PbCrO4 in P21/c by AM05 -> isotropic shear modulus 16.5 GPa, effective isotropic Young modulus Y 42.2 GPa, polycrystalline Poisson's ratio ν 0.276, elastic constant C11 85.1 GPa, elastic constant C12 4.7 GPa, elastic constant C13 23.7 GPa
chalcopyrite AgInS₂ by r2SCAN -> atomic volume 24.6 Å³ per atom [experiment: volume 24.16 Å³/atom (diffraction)]
β-LiGaO₂ by rVV10 -> unit-cell parameter a 5.462 angstrom, unit-cell parameter b 6.405 angstrom, unit cell dimension c 5.081 angstrom [experiment: a = 5.402, b = 6.372, c = 5.007 Å (orthorhombic wurtzite-like, 300 K, Pna21 setting, on the paper's own axes)]
MnP-type IrSi in Pnma, No. 62 by B3LYP -> ΔHf -0.71 eV atom⁻¹ [experiment: formation enthalpy -128 kJ/mol, or -0.661 eV/atom (298 K)]
BaZnF4 in Cmc21 by PBEsol -> elastic constant C33 79.1 GPa, elastic constant C44 18.0 GPa, elastic constant C66 27.9 GPa
CsCl-type RuAl by HSEsol -> compression modulus 237 GPa [experiment: bulk modulus 208 GPa]
CsCl-type CsI by r2SCAN0 -> compression modulus 12 GPa [experiment: bulk modulus 12.2 GPa]
rock-salt AgCl in Fm-3m by PBEsol -> unit-cell parameter a 5.450 angstrom [experiment: a = 5.55 Å (298 K)]